{"compound": "B20 osmium monosilicide", "method": "AM05", "atomic volume [Å^3/atom]": 13.2, "lab value": "volume 13.22 Å³/atom (diffraction)"}
{"compound": "titanite-type CaSi2O5", "space_group": "C2/c", "method": "vdW-DF2, Reuss's bound, as under hydrostatic pressure", "incompressibility [GPa]": 150, "lab value": "bulk modulus 178.2 GPa (titanite A2/a, isothermal, A2/a phase stable above about 0.2 GPa, K' fixed at 4, high-pressure X-ray diffraction)"}
{"compound": "GdRh", "space_group": "Pm-3m, No. 221", "method": "HSE06", "atomic volume [Å^3/atom]": 20.7, "lab value": "volume 20.27 Å³/atom (diffraction)"}
{"compound": "D03 Fe3Ga", "space_group": "Fm-3m", "method": "PBE", "m_spin(Fe) [μ_B]": 2.43, "lab value": "ordered moment 1.7 μB (for Fe)"}
{"compound": "pyrite-type nickel diselenide", "method": "OFR2", "m_spin(Ni) [μ_B]": 0.00}
{"compound": "CsCuZrS₃", "space_group": "Cmcm, No. 63", "system": "r2SCAN-optimized structure", "method": "r2SCAN0", "calculated band-gap energy [eV]": 2.39, "lab value": "band gap 1.42 eV (diffuse reflectance)"}
{"compound": "rock-salt LaS", "space_group": "Fm-3m", "method": "r2SCAN0", "atomic volume [Å^3/atom]": 25.3, "lab value": "volume 25.08 Å³/atom (diffraction)"}
{"compound": "α-bismuth triborate", "space_group": "C2, No. 5", "method": "RPBE", "remark": "it relaxed far from the starting structure; of the electrons alone, at long wavelengths", "index of refraction": 1.80, "birefringence": 0.182, "lab value": "refractive index 1.8111 (at 589 nm, middle principal value)"}
{"compound": "AuTeI", "space_group": "P2₁/c, No. 14", "system": "based on the r²SCAN-rVV10 crystal structure", "method": "PBE0", "calculated band-gap energy [eV]": 2.00, "lab value": "optical gap 0.9 eV (approximate value, spectral reflectance)"}
{"compound": "C15 Laves phase CeIr₂", "method": "PBE", "ΔEf [eV atom⁻¹]": -0.77}
{"compound": "rock-salt lithium bromide", "space_group": "Fm-3m, No. 225", "method": "B3LYP", "remark": "without LO-TO splitting", "highest-frequency Γ mode without LO–TO splitting [cm-1]": 92, "lab value": "LiBr (Fm-3m): highest zone-centre phonon 171 cm⁻¹ (film, 295 K, far-infrared transmission minimum)"}
{"compound": "NiO", "space_group": "Fm-3m", "method": "HSE06", "second-order elastic constant C33 [GPa]": 390, "second-order elastic constant C44 [GPa]": 93.3, "second-order elastic constant C66 [GPa]": 93.3, "lab value": "C44 105 GPa (NaCl-type, 296 K)"}
{"compound": "Ba₂BiInS₅", "space_group": "Cmc2₁, No. 36", "method": "vdW-DF-cx", "lattice parameter a [Å]": 4.161, "lattice parameter b [Å]": 18.193, "unit cell dimension c [Å]": 12.661, "lab value": "a = 4.253, b = 18.252, c = 12.685 Å (293 K, diffraction, on the paper's own axes)"}
{"compound": "cobalt carbonate", "space_group": "R-3c, No. 167", "method": "vdW-DF2", "lattice parameter a [Å]": 4.766, "unit cell dimension c [Å]": 15.273, "lab value": "a = 4.658, c = 14.958 Å (diffraction)"}
{"compound": "Ruddlesden-Popper Ba₂ZrS₄", "method": "SCAN", "atomic volume [Å^3/atom]": 28.0}
{"compound": "beta-K2SO4-type thallium selenate", "method": "r²SCAN", "incompressibility [GPa]": 25}
{"compound": "Ba2YInTe5", "space_group": "Cmc21", "method": "r²SCAN", "atomic volume [Å^3/atom]": 37.2, "lab value": "volume 35.49 Å³/atom (153 K, diffraction)"}
{"compound": "TlSe-type thallium monosulfide", "method": "vdW-DF3-opt2", "ΔEf [eV atom⁻¹]": -0.25, "lab value": "formation enthalpy -52.72 kJ/mol (298 K)"}
{"compound": "alpha-quartz-type gallium arsenate", "method": "revTPSS", "atomic volume [Å^3/atom]": 14.3, "lab value": "volume 13.63 Å³/atom (293 K, diffraction)"}
{"compound": "2H-tin disulfide", "method": "revPBE", "remark": "it relaxed far from the starting structure; the highest polar mode's", "zone-center transverse-optic mode frequency ωTO [cm-1]": 333}
{"compound": "KTaO3", "space_group": "Pm-3m", "method": "AM05", "sound velocity, longitudinal [km s⁻¹]": 7.28, "transverse speed of sound [km s⁻¹]": 4.28, "θD [K]": 599, "lab value": "Debye temperature 594 K (cubic perovskite, from elastic constants, low-temperature limit)"}
{"compound": "CsBi₃Se₅", "space_group": "Pnma, No. 62", "method": "r2SCAN0", "atomic volume [Å^3/atom]": 33.0, "lab value": "volume 32.86 Å³/atom (293 K, diffraction)"}
{"compound": "alpha-bismuth niobate", "method": "HSE06, corrected for spin-orbit coupling", "ΔEf [eV atom⁻¹]": -2.07}
{"compound": "monoclinic magnesium tungstate", "method": "revPBE+D3", "atomic volume [Å^3/atom]": 11.1, "lab value": "volume 11.00 Å³/atom (diffraction)"}
{"compound": "h-holmium manganite", "method": "PBE+U", "lattice parameter a [Å]": 6.200, "unit cell dimension c [Å]": 11.494, "lab value": "a = 6.141, c = 11.412 Å (diffraction)"}
{"compound": "SrMgF4", "space_group": "P21", "method": "MS2", "atomic volume [Å^3/atom]": 13.2, "lab value": "volume 13.20 Å³/atom (150 K, diffraction)"}
{"compound": "fluorite cadmium fluoride", "method": "LDA", "remark": "of the electrons alone, at long wavelengths", "index of refraction": 1.71, "birefringence": 0.000, "lab value": "refractive index 1.53 (at 5500 nm)"}
{"compound": "KAl3(SO4)2(OH)6", "space_group": "R-3m", "method": "r2SCAN+D3, Reuss's bound, as under hydrostatic pressure", "incompressibility [GPa]": 62}
{"compound": "cubic perovskite potassium nickel trifluoride", "method": "PBE", "second-order elastic constant C33 [GPa]": 138, "second-order elastic constant C44 [GPa]": 33.5, "second-order elastic constant C66 [GPa]": 33.5}
{"compound": "pyrophanite (manganese titanate)", "method": "r²SCAN", "lattice parameter a [Å]": 5.116, "unit cell dimension c [Å]": 14.216, "lab value": "a = 5.155, c = 14.18 Å (pyrophanite, ilmenite type, 298 K, X-ray diffraction)"}
{"compound": "TlAgTe₂", "space_group": "I-4m2, No. 119", "method": "OFR2", "atomic volume [Å^3/atom]": 28.6, "lab value": "volume 29.23 Å³/atom (diffraction)"}
{"compound": "strontianite (strontium carbonate)", "method": "RPBE", "lattice parameter a [Å]": 6.341, "lattice parameter b [Å]": 5.224, "unit cell dimension c [Å]": 8.580, "lab value": "a = 5.11 Å (oP20, on the paper's own axes)"}